With AM05, we obtain for ordered Sc0.5In0.5N (#6) (uniaxial [100] strain of +1.5%) a calculated minimum direct energy gap of 1.516 eV. With GW (G0W0 from PBE), we obtain for tetragonal perovskite lead titanium oxide (uniaxial [001] strain of +3.6%) a calculated minimum direct energy gap of 4.437 eV. With r2SCAN meta-GGA, we obtain for layered perovskite LiLaNb2O7 (#119) a calculated minimum direct energy gap of 2.315 eV. Calculations on Mg3Zn3S5Se (#156) with LAK yield a calculated minimum direct energy gap of 2.809 eV. Calculations on HfGeO4 (I41/a) with DFT-LDA yield a calculated minimum direct energy gap of 4.465 eV. Calculations on wurtzite carborundum (uniaxial [11-20] strain of -0.5%) with GW (G0W0 from PBE) yield a calculated minimum direct energy gap of 5.004 eV. Measurements on unstrained SiC (cubic, F-43m) find a smallest direct gap of 6.0 eV (300 K). With GW (G0W0 from PBE), we obtain for 2H-zinc(II) sulfide (uniaxial [11-20] strain of -3%) a calculated minimum direct energy gap of 3.328 eV. Experimentally, unstrained ZnS (2H, P63mc) has a band gap of 3.91 eV (2 K, gap at Gamma). With revPBE, we obtain for BaAl2HfO6 (P4/mmm) a calculated minimum direct energy gap of 2.520 eV. With r²SCAN+D4, we obtain for ordered GaTe0.25Se0.5S0.25 (#156) (-1.5% biaxial strain parallel to (0001)) a calculated minimum direct energy gap of 0.976 eV. Calculations on Ga7Te10 (#155) (at 2 GPa) with DFT-LDA yield a calculated minimum direct energy gap of 0.755 eV. With PBE0@PBE, we obtain for Li8ZrO6 (R-3) a calculated minimum direct energy gap of 7.968 eV. Calculations on InGaPAs (Pmm2) (-1.2% uniaxial strain along [010]) with GW (G0W0 from PBE) yield a calculated minimum direct energy gap of 0.701 eV. Calculations on ordered Hf0.5Zr0.5SSe (#156) (+1.2% biaxial strain parallel to (0001)) with LDA+SOC yield a calculated minimum direct energy gap of 0.919 eV. With r2SCAN meta-GGA, we obtain for Cs2LiSbI6 (#225) (at 1.5 GPa) a calculated minimum direct energy gap of 2.446 eV. With r2SCAN meta-GGA, we obtain for NaNbN2 (#166) (uniaxial [1-100] strain of +1%) a calculated minimum direct energy gap of 1.502 eV. With HSE06 hybrid DFT, we obtain for NaBiTi2O6 (I-42m) a calculated minimum direct energy gap of 3.600 eV. Experiment gives Bi0.5Na0.5TiO3 (rhombohedral perovskite, R3c) a band gap of 3.3 eV. Calculations on Ta2O5 (Pmm2) (+1.5% shear strain between [001] and [100]) with HSE06@PBE yield a calculated minimum direct energy gap of 4.470 eV. In experiments on unstrained Ta2O5 (Amm2), the band gap is 4.0 eV (powder, diffuse reflectance). Calculations on CuGaSSe (#9) with GGA-PBE yield a calculated minimum direct energy gap of 0.566 eV. Experimentally, CuGaSSe (I-42d) has an optical gap of 1.92 eV (temperature not clearly stated, probably 77 K, absorption). Calculations on In2AlP2As (#44) with GGA-PBEsol yield a calculated minimum direct energy gap of 0.986 eV. Calculations on KLaZrTiO6 (P2/m) with HSE06 hybrid DFT yield a calculated minimum direct energy gap of 3.967 eV. With HSE06@PBE, we obtain for WSTe (#160) a calculated minimum direct energy gap of 2.209 eV. Calculations on Al3PAs2 (#44) (uniaxial [010] strain of -0.5%) with GGA-PBEsol yield a calculated minimum direct energy gap of 1.470 eV. Calculations on InAlO3 (C2/m) with HSE06@PBE yield a calculated minimum direct energy gap of 3.992 eV. Calculations on tetragonal barium dicarbide with GW (G0W0 from PBE) yield a calculated minimum direct energy gap of 4.156 eV.